Simulation summary

Compound	Symmetry	Case	Theory	Remark	Magnetic moment per atom [μB/atom]	observed
InCrTe$_{4}$	P2/m, monoclinic	-4.5% uniaxial strain along [010]	M06-SX	-	0.00	-
Na2FeGeS4	C2	spins parallel	r2SCAN meta-GGA	-	0.50	-
FeMn$_{2}$Si	I4/mmm, tetragonal	-	PBEsol+SOC	doubtful	0.50	-
ordered MnS$_{0.5}$Te$_{0.5}$	I$\bar{4}$2d, tetragonal	-	DFT-LDA	not the ground state	2.40	-
CoMn$_{2}$Ge	P4/mmm, tetragonal	-3% biaxial strain in the (001) plane	HSE12	doubtful: it relaxed to a cell whose proportions differ from the given one's by over 8%	2.59	unstrained CoMn2Ge (F-43m): saturation moment per atom = 0.7475 μB (polycrystal, 5 K, SQUID)
tetracobalt nitride (Co$_{4}$N)	Pm$\bar{3}$m, cubic	+1% uniaxial strain along [001]	DFT (PBEsol)	-	1.23	-
Co2Cu3Pt3	Pm	-	r2SCAN meta-GGA	-	0.58	-
PdCo$_{2}$GeSi$_{2}$	P4/mmm, tetragonal	at 6 GPa	r2SCAN meta-GGA	-	0.25	-
Pd$_{5}$Co$_{3}$	P4/mmm, tetragonal	-	TM	-	0.94	-
CsCl-type iron monoaluminide	-	-	rev-vdW-DF2	-	0.31	-
NiCo$_{5}$Fe$_{2}$	I4/mmm, tetragonal	-	HSE06 hybrid DFT	doubtful: the cells may be in different spin or electronic states, so their differences needn't come from the stated change	2.07	-
CoAl2SO8	Cmmm	+1.6% biaxial strain in the (001) plane, other dimensions held	HSE06 hybrid DFT	-	0.08	-
Ti2MnCdC	I4/mmm	on the lattice of Sc2MnCdC	r2SCAN meta-GGA	-	0.24	-
PtCo$_{2}$Fe$_{5}$	R3m, rhombohedral	+4.5% biaxial strain in the (0001) plane	DFT (PBEsol)	-	2.20	-
praseodymium oxysulfide (Pr$_{2}$O$_{2}$S)	P$\bar{3}$m1, trigonal	-	DFT (PBEsol)	-	0.80	-
CuPt$_{6}$Cr	P4/mmm, tetragonal	P4/mmm order with 67% unlike pairs	DFT (PBEsol)	doubtful	0.27	-
CrMgRbCl$_{6}$	P312, trigonal	spins alternating (0001) planes	DFT (PBEsol)	-	0.00	-
MoCo5Si4	P4/mmm	on the lattice of MoRu5Si4	rev-vdW-DF2	-	0.37	-
CuEuSF	P4/nmm, tetragonal	+2% uniaxial strain along [001]	r2SCAN meta-GGA	-	1.75	-
PtCoW$_{2}$	Pmmm, orthorhombic	-	DFT (PBEsol)	-	0.06	-
MnLaGe	P4/nmm, tetragonal	-	r2SCAN meta-GGA	doubtful: it relaxed to a cell whose proportions differ from the given one's by over 8%	1.28	-
Cu$_{3}$Ti$_{2}$	I4/mmm, tetragonal	+1.5% shear strain between [001] and [100]	r2SCAN meta-GGA	-	0.28	-
AlCrLa$_{2}$O$_{6}$	P4/mmm, tetragonal	on the lattice of Ac2CrAlO6	DFT (PBEsol)	-	0.30	-
ε-plutonium	-	-	PBEsol+SOC	not the ground state	5.10	-